At the r2SCAN+rVV10 level, CSe2 (Cmce) (NM calculation) shows a computed least direct gap of 2.26 eV.

At the r²SCAN level, Tl2NpF6 (C2/c) shows a shear modulus of 13 GPa and a Young's modulus of 35 GPa.

At the r²SCAN level, Sc3C (P-3m1) (remark: the magnetic order is undecided) shows a magnetic moment of 0.12 μB/atom.

According to r²SCAN, Nb2Fe3Co (P63/mmc) (remark: the magnetic order is undecided) has a magnetic moment of 1.47 μB/atom.

According to r²SCAN, VMo12Si23 (P1) (remark: the magnetic order is undecided) has a magnetic moment of 0.03 μB/atom.

According to r²SCAN, Ni5Zn (Cmmm) has a computed band gap of 0.00 eV.

According to r2SCAN+rVV10, the Hg3In2Se3S3(11-20) surface (R3) has a surface energy of 0.35 J/m2.

According to r²SCAN, V4MoMn (P4/mmm) has a volume of 13.4 Å³/atom.

At the r2SCAN+rVV10 level, the Au7Hg(211) surface (Fm-3m) shows a surface energy of 1.18 J/m2.

According to r²SCAN, Zr3CBi (Pnma) has a bulk modulus of 138 GPa.

According to r2SCAN+rVV10, BaZn2 (Imma) has a formation energy of -0.20 eV/atom.

At the HSE level, Ba7Cu24MgO32 (Fmm2) (remark: the magnetic order is undecided) shows a magnetic moment of 0.00 μB/atom.

At the HSE level, CsCd2Cl5 (Cmcm) shows a computed band gap of 4.25 eV.

According to r²SCAN, Fe5Co2 (C2/m) has a magnetic moment of 2.45 μB/atom.

According to r²SCAN, a neutral C-site vacancy in V4SiC2 (Cmcm) has a change of the net moment by a vacancy of 0.00 μB.

At the the study of a defect (r2SCAN+rVV10, against HSE06's band edges) level, Na on Ca's site in Ca4Bi2O (I4/mmm) shows a defect's formation energy in mid-gap, under the growth that favours it of -0.14 eV and a defect's formation energy in mid-gap on its cheapest site, under the growth that favours it of -0.14 eV.

According to r²SCAN, high-temperature La2WO6 has a computed band gap of 3.31 eV.

According to r²SCAN, the Ca2GaSbO6(02-21) surface (R-3) (remark: may be polar) has a surface energy of 1.43 J/m2.

According to QSGW with the vertex, CdZnSe2 (P-4m2) has a band gap by QSGW with the vertex of 2.33 eV and a least direct gap by QSGW with the vertex of 2.33 eV. When CdZnSe2 (alloy, F-43m) is measured, the band gap is 2.1 eV (experimental value quoted from Adachi's 2009 compilation).

According to r²SCAN, He at an interstitial site in NbGeSb (P4/nmm) has a binding energy of one added He atom of -2.78 eV, a volume that one added He atom takes up of 6.8 Å³ and a change of the cell's net moment with one He atom added of 0.00 μB.

At the r2SCAN+rVV10 level, Mn3CrSe6 (R-3) shows a largest atomic moment of 4.03 μB, a magnetisation of 0.85 T, a size of the spin polarisation at Fermi level of 100 % and a lead of parallel spins over the best other order of 44 meV per magnetic atom.

According to r2SCAN+rVV10, at 300 K with vibrations, Dy2NiSb4 (P-4m2) has a volume at 300 K with vibrations by r2SCAN of 24.63 Å³ per atom.

According to HSE, Cu2HgSnSe3S (Cm) has a computed band gap of 0.41 eV.

According to HSE, BaW2O6 (C2/m) has a computed least direct gap of 2.60 eV, a density of 7.35 g/cm³ and an energy above competing phases of 56 meV/atom.

At the GGA-PBEsol level, the (11-1) surface of BiScO4 (P2/c) shows a surface energy of 1.00 J/m2.

According to r2SCAN+rVV10, La6WO12 (R-3) has a formation energy of -3.55 eV/atom. In experiments on La6WO12 (phase not stated), the formation enthalpy is -6412 kJ/mol.

At the RPA, on RPBE's structures level, the SrNi3Ge2(0001) surface (P63/mmc) shows an adsorption energy of CO in the RPA of -0.75 eV.

At the HSE level, Cd15RhO8Te8 (C2) shows a computed band gap of 0.28 eV.

According to GGA-PBEsol, the NdVGe3(11-20) surface (P63/mmc) has a work function of 4.47 eV.

At the RPBE level, the AgSn2As3(11-1) surface (Cc) shows a surface energy of 0.32 J/m2.

According to r²SCAN, CaIr4Zn8 (I4/mmm) has a density of 10.86 g/cm³, an energy above competing phases of -2 meV/atom, a cohesive energy of 3.62 eV/atom and a states at Fermi level of 0.33 per eV per atom.

At the r²SCAN level, Rb2Pt(IO3)6 (R-3) shows a formation energy of -0.59 eV/atom.